According to PET-OMat-S (machine-learned potential), monoclinic Al2Sr3As3P (C2) (-2.4% strain applied along the [100] axis) has a cell volume per atom of 26.6 A^3/atom. At the r2SCAN+rVV10 level, monoclinic PbSnZn2Mg2O8 (C2/m) shows a cell volume per atom of 11.7 A^3/atom. At the DFT (r2SCAN) level, tetragonal Al5Rh4Ni (P4/m) shows a cell volume per atom of 13.0 A^3/atom. At the DFT-PBEsol level, rhombohedral SnCuAsTe (R3m) shows a cell volume per atom of 26.7 A^3/atom. At the DFT (r2SCAN) level, BaCO3 (R3m) (+1% biaxial strain in the (0001) plane) shows a cell volume per atom of 14.9 A^3/atom. In the lab, unstrained BaCO3 (Pnma) shows a volume of 15.22 Å³/atom (diffraction). According to EAM (force field), monoclinic W3Ti (C2/m) has a cell volume per atom of 16.3 A^3/atom. According to OFR2, tetragonal Al4Ti2Lu (I4/mmm) has a cell volume per atom of 17.6 A^3/atom. At the DFT-PBEsol level, hexagonal RuTi6Te2 (P-62m) shows a cell volume per atom of 17.3 A^3/atom. According to PET-OMat-S (machine-learned potential), tetragonal Ga2InP3 (I-4m2) has a cell volume per atom of 22.6 A^3/atom. At the BEEF-vdW level, trigonal PtSeTe (P-3m1) (-0.75% strain applied along the [1-100] axis) shows a cell volume per atom of 24.3 A^3/atom. According to DFT (r2SCAN), hexagonal lutetium(III) oxide has a cell volume per atom of 12.7 A^3/atom. In experiments on Lu2O3 (I213), the volume is 14.02 Å³/atom (diffraction). At the HISS level, rhombohedral GaMn3Hf2 (R-3m) shows a cell volume per atom of 14.6 A^3/atom.